First-principles data

| formula | symmetry | expt. | method | result |
|---|---|---|---|---|
| Ni2ThSi2 | I4/mmm, #139 | volume = 15.87 Å³/atom (diffraction) | DFT-PBEsol | average volume per atom 15.5 A^3/atom |
| CaHgIn2 | Cmcm | - | isotropic Eliashberg theory in PBEsol | superconducting transition temperature from isotropic Eliashberg theory 1.1 K |